Al2FeZr6 [P-62m, no. 189]
functional: r²SCAN+rVV10
largest local moment: 1.41 Bohr magnetons
magnetization: 0.00 T
magnitude of the spin polarization at the Fermi level: 0.00 %
energy of the lowest non-ferromagnetic order relative to the ferromagnetic state: -16 meV per magnetic atom

Ga3Hf5 [P63/mcm, no. 193]
functional: r²SCAN+rVV10
bulk modulus B: 131 GPa

V72AlGe23N24 [Fmm2]
functional: r2SCAN meta-GGA
remark: the magnetic order is undecided
largest local moment: 0.60 Bohr magnetons
magnetization: 0.01 T
magnitude of the spin polarization at the Fermi level: 2 %

CdGe2O5 [P-1, no. 2]
functional: DD-RSH-CAM with spin-orbit coupling
calculated E_g: 5.1 eV

MoAs2O7 [P21/c]
functional: a fit to the RPA's screening (on r²SCAN's bands)
screening wave vector: 1.32 Å⁻¹

Pt3Si2 [Cmcm]
functional: GGA-PBEsol
E_f: -0.7 eV per atom

L12 Ga3Sc(111) surface
functional: r2SCAN meta-GGA
specific surface energy: 0.8 J m⁻²

ordered MgSe0.8S0.2 [Immm, no. 71]
functional: HSE06 hybrid DFT
calculated minimum direct band gap: 2.71 eV
calculated band gap including spin-orbit coupling: 2.65 eV

α-N2O4
functional: r²SCAN+rVV10
cell volume per atom: 12 Å3/atom
expt.: volume = 12.94 Å³/atom (100 K, diffraction)

monoclinic InNbO4, face: (0 1 0), atoms: as cut
functional: a search for surface states (r²SCAN)
calculated surface band gap: 3.04 eV

PtSbZn [F-43m, no. 216]
functional: r2SCAN meta-GGA
E_f: -0.5 eV per atom

SrNb2O4 [Pbcm], (001) surface, against: GaN
functional: HSE06, as a correction to r²SCAN
E_vac − E_VBM (HSE06): 3.40 eV
depth of the HSE06 conduction band minimum below the vacuum level: 1.54 eV

GeLaZn3 [Cmcm, no. 63], interstitial hydrogen atom (H_i)
functional: r2SCAN meta-GGA
binding energy for single-H insertion: -0.19 eV
V(host + one H atom) − V(host): 3.4 Å³
ΔM_tot of the cell on adding one H atom: 0.00 Bohr magnetons

Cl4I3Nb3Te(0001) surface [P3m1, no. 156]
functional: r²SCAN+rVV10
remark: from the mean of two unlike faces
EA (semi-local DFT): 4.54 eV
semilocal ionisation potential IP = E_vac − E_V: 5.48 eV

Ga3Sc5(213) surface [I4/mcm, no. 140]
functional: r²SCAN+rVV10
specific surface energy: 1.5 J m⁻²

EuPd2Si2 [I4/mmm, no. 139]
functional: the Hubbard-I limit (on PBEsol, with multiplets scaled to measurement)
valence of the f ion in the Hubbard-I limit: 3
energy to transfer an electron from the valence band to the f shell (Hubbard-I): 0.1 eV

Be35O36Rh [P3m1, no. 156]
functional: r2SCAN meta-GGA
ρ: 3.25 g/cm^3
E_hull (compound itself excluded from the hull): 66 meV per atom
cohesive energy (E_coh): 6.19 eV per atom

ordered TbTe0.5S0.5 [R3m, no. 160]
functional: r2SCAN meta-GGA
cell volume per atom: 25 Å3/atom

NiRh3Sr2(0001) surface [R-3m, no. 166]
functional: r2SCAN meta-GGA
r2SCAN E_ads(H2O, molecular): -0.91 eV

ScSe2Y [R3m, no. 160]
functional: HSE06 with spin-orbit coupling
calculated E_g: 0.0 eV

Cd2HgTe3 [P3m1, no. 156]
functional: r²SCAN+rVV10
shear modulus: 13 GPa
elastic modulus (E): 37 GPa

cinnabar-type HgSe [P3221]
functional: r2SCAN meta-GGA
E_f: -0.3 eV per atom
expt.: HgSe (F-43m): formation enthalpy = -43.3 kJ/mol, or -0.224 eV/atom

wurtzite-stannite Cu2MgSe4Si, compare: mixture
functional: RPBE
V_RPBE: 23.42 Å3/atom
E_form (GGA-RPBE): -0.492 eV per atom
expt.: volume = 21.98 Å³/atom (293 K, diffraction)

Se4Ta2Ti [C2/m, no. 12]
functional: r²SCAN+rVV10
elongation of the Wulff shape: 1
flatness of the equilibrium crystal habit: 1.72
relative area of the most exposed facet family in the Wulff construction: 46 %
surface energy weighted by Wulff facet area fractions: 0.80 J m⁻²
5 nm particle formation energy: -0.901 eV per atom
sphericity of the equilibrium crystal shape: 0.83